Computed values

| formula | space group | system | method | result | expt. |
|---|---|---|---|---|---|
| HfBaS3 | P6_3mc | gap: HSE06, wavelength: 589, thickness: 500 | an independent-particle absorption spectrum (r²SCAN, shifted to HSE06's gap) | calculated optical absorption edge minus bandgap 0.15 eV; optical constant n at 589 nm 2.81; birefringence (λ = 589 nm) 1.145 | - |
| TiS2 | P-3m1 | gap: HSE06, wavelength: 589, thickness: 500 | an independent-particle absorption spectrum (r²SCAN, shifted to HSE06's gap) | calculated optical absorption edge minus bandgap 0.36 eV; optical constant n at 589 nm 2.87; birefringence (λ = 589 nm) 0.741 | - |
| Ba2NF | R-3m | gap: own, wavelength: 589, thickness: 500 | r²SCAN+rVV10 | calculated optical absorption edge minus bandgap 0.23 eV; calculated EP at the smallest direct gap 0.05 eV; optical constant n at 589 nm 2.53; birefringence (λ = 589 nm) 0.135 | - |
| MoGa4Ca3O12 | Ia-3 | gap: HSE06, wavelength: 589, thickness: 500 | an independent-particle absorption spectrum (r²SCAN, shifted to HSE06's gap) | calculated optical absorption edge minus bandgap 0.07 eV; optical constant n at 589 nm 2.15; birefringence (λ = 589 nm) 0.000 | - |
| KP2N3F2 | Pnc2 | gap: HSE06, wavelength: 589, thickness: 500 | an independent-particle absorption spectrum (r²SCAN, shifted to HSE06's gap) | calculated optical absorption edge minus bandgap 0.06 eV; optical constant n at 589 nm 1.71; birefringence (λ = 589 nm) 0.156 | - |
| Cd4P2Se | P4_2/nmc | gap: HSE06, wavelength: 589, thickness: 500 | an independent-particle absorption spectrum (r²SCAN, shifted to HSE06's gap) | calculated optical absorption edge minus bandgap 0.10 eV; polarization anisotropy of the absorption onset 0.11 eV; optical absorption coefficient α at 589 nm 12.22 per μm; maximum theoretical power conversion efficiency (PCE) of a solar absorber layer 500 nm thick 20.8 % | - |
| Sn2AgLiTe3 | R3m | gap: HSE06, wavelength: 589, thickness: 500 | an independent-particle absorption spectrum (r²SCAN+rVV10, shifted to HSE06's gap) | calculated optical absorption edge minus bandgap 0.24 eV; polarization anisotropy of the absorption onset 0.03 eV; optical absorption coefficient α at 589 nm 62.42 per μm; maximum theoretical power conversion efficiency (PCE) of a solar absorber layer 500 nm thick 22.9 %; optical constant n at 589 nm 5.45; birefringence (λ = 589 nm) 0.682 | - |
| Tl2SiF6 | Fm-3m | gap: own, wavelength: 589, thickness: 500 | r2SCAN | calculated optical absorption edge minus bandgap 0.00 eV; calculated EP at the smallest direct gap 4.21 eV; polarization anisotropy of the absorption onset 0.00 eV; optical absorption coefficient α at 589 nm 0.00 per μm; maximum theoretical power conversion efficiency (PCE) of a solar absorber layer 500 nm thick 0.0 %; optical constant n at 589 nm 1.71 | refractive index 1.546 (powder, at 589 nm, grain immersion in white light) |